{"formula": "AlZn4Ca2Ge3", "sg": "P-4m2", "case": "neutral interstitial aluminum (Al_i), 40-atom cell", "xc": "r2SCAN meta-GGA", "remark": "doubtful: a label or description may not fit the structure that was computed", "largest shift of a host atom [Å]": 2.636}
{"formula": "Ca2AuGe2", "sg": "C2/m", "case": "(010) surface, 4.4 Å film", "xc": "HSE06 hybrid DFT", "calculated band gap [eV]": 0.00}
{"formula": "Ni2Ca", "sg": "P63/mmc", "xc": "SevenNet-0 (machine-learned potential)", "volume [Å³ per atom]": 15.5}
{"formula": "Heusler InNi2Mg", "case": "(110) facet, 8.6 Å film", "xc": "DFT (PBEsol)", "surface energy [J/m²]": 1.28}
{"formula": "MgZrZn2", "sg": "Fm-3m", "case": "(110) surface, 20.7 Å film", "xc": "AM05", "remark": "doubtful: it includes the strain energy of another functional's geometry", "surface energy [J/m²]": 1.56}
{"formula": "HgAgSI", "sg": "Pmma", "case": "substitutional chlorine on the iodine site (Cl_I) (6-fold site), 1 in 8", "xc": "HSE06 hybrid DFT", "calculated widest gap near the Fermi level [eV]": 2.299, "calculated gap between filled and empty levels [eV]": 2.299}
{"formula": "Cs2P2MnSe6", "sg": "P21/c", "case": "As substituting for Se (site 2 of 3), 8.33% As", "xc": "HSE06 hybrid DFT", "calculated widest gap near the Fermi level [eV]": 1.111, "calculated gap between filled and empty levels [eV]": 1.111, "net spin moment of the cell [μB]": 9, "largest spin moment on one atom [μB]": 4.641, "measured": "undoped Cs2P2MnSe6 (P21/c): band gap 2.19 eV (powder, 295 K, diffuse reflectance)"}
{"formula": "MgBa2P2", "sg": "Cmc21", "xc": "BEEF-vdW", "calculated band gap [eV]": 1.10}